Calculated properties

CsRbInBr₅ [Pmmm]; PBEsol; E_form -1.5 eV per atom
LaScO3 [P63/mmc]; HSE06; E_form -3.6 eV per atom
zirconium disilicide [Cmcm], under biaxial strain of -2% in the (001) plane; PBEsol; cell volume per atom 16 Å^3/atom; vs experimental value: unstrained ZrSi2 (Cmcm): volume = 16.79 Å³/atom (diffraction)
ordered Ba₁.₅Sr₀.₅PbS₄ [C2]; PBEsol; E_form -1.3 eV per atom
GeSi₅ [I-4m2], at 2 gigapascals; SCAN0; calculated minimum direct band gap 1.926 eV
La₄Se₃O₄ [Amm2], under biaxial strain of -2.4% in the (010) plane; r2SCAN; lowest q = 0 optical phonon frequency ν_opt (minus sign if imaginary) 32.90 1/cm; isotropically averaged refractive index n(λ → ∞) 2.960
SrAl2O4 [C2], +0.75% biaxial strain in the (010) plane; PBEsol; lowest q = 0 optical phonon frequency ν_opt (minus sign if imaginary) 68.64 1/cm; average high-frequency dielectric constant 2.954; isotropically averaged refractive index n(λ → ∞) 1.719; vs experimental value: unstrained SrAl2O4 (P21): refractive index = 1.649 (at 589 nm, least principal value)
mercuric telluride [F-43m], under biaxial strain of -4.5% in the (001) plane; LDA; lowest q = 0 optical phonon frequency ν_opt (minus sign if imaginary) 118.6 1/cm
Ga4Al3P3Sb4 [R3m], +4.5% shear strain between [0001] and [1-100]; PBEsol; calculated bandgap 0.0 eV
hexagonal InGaO3 [P63/mmc], -0.8% biaxial strain in the (11-20) plane; PBEsol; strain energy 1.227 meV/atom; average in-plane normal stress (+ tensile, − compressive) -2.108 GPa
CdAl4As4S [R3m], -0.5% biaxial strain in the (10-10) plane; r2SCAN; cell volume per atom 23 Å^3/atom
KGaSiSeS₃ [P1]; HSEsol; cell volume per atom 26 Å^3/atom
V₅Zn [Cmmm]; r2SCAN (remark: without LO-TO splitting); ω_max(Γ) 308 1/cm
CsNa₂Bi [Pmmn], uniaxial strain ε = -1% along [010]; HSE06; a-axis lattice constant 5.514 Å; cell length b 7.577 Å; c lattice constant 7.918 Å; crystallographic density D_x 3.894 g cm⁻³; nearest-neighbor distance averaged over all atoms 3.446 Å; distance from sodium to the closest atom in its first coordination shell 3.230 Å
TaPd₅ [Cmmm]; HSE06; density of states N(E) averaged over approximately E_F ± 0.2 eV 0.356 states/eV per atom
KIn₂ [Imma]; r²SCAN+SOC; E_form -0.3 eV per atom
ZnNiO2 [Pmmm]; N12; cell volume per atom 9 Å^3/atom
vacancy-ordered double perovskite Cs2TeBr6 [Fm-3m]; RS-DDH; calculated minimum direct band gap 3.582 eV
ordered BaMg₀.₅Cd₁.₅Ge₂ [C222], under biaxial strain of +0.5% in the (001) plane; r2SCAN (remark: without LO-TO splitting); ω_max(Γ) 237 1/cm
SrSnS₂ [R-3m], constrained to the SrPbS₂ lattice; GW (G0W0@PBE); calculated minimum direct band gap 2.014 eV
Pd₂CuSn [P4/mmm]; PBEsol; calculated bandgap 0.0 eV
CaMgRh₂N₂ [P4/mmm]; HSE06; density of states N(E) averaged over approximately E_F ± 0.4 eV 0.366 states/eV per atom; highest Gamma-point phonon wavenumber of the calculated cell 845.0 1/cm
strontium orthogermanate [Ama2]; r2SCAN; a-axis lattice constant 7.916 Å; cell length b 9.329 Å; c lattice constant 5.881 Å; crystallographic density D_x 4.770 g cm⁻³; nearest-neighbor distance averaged over all atoms 1.940 Å; distance from oxygen to the closest atom in its first coordination shell 1.757 Å
ScAgSn [P-6m2]; AM05; density of states N(E) averaged over approximately E_F ± 0.2 eV 0.552 states/eV per atom; mean Fermi velocity ⟨v_F⟩ 4.689 10⁵ m/s